Simulation summary

Measurements on bulk GeAs (monoclinic layered, C2/m) find a band gap of 0.8 eV (single crystal, 77 K, scanning tunnelling spectroscopy). With DFT-LDA, we obtain for a freestanding sheet of monoclinic GeAs (1-layer-thick film) a calculated energy gap of 1.39 eV.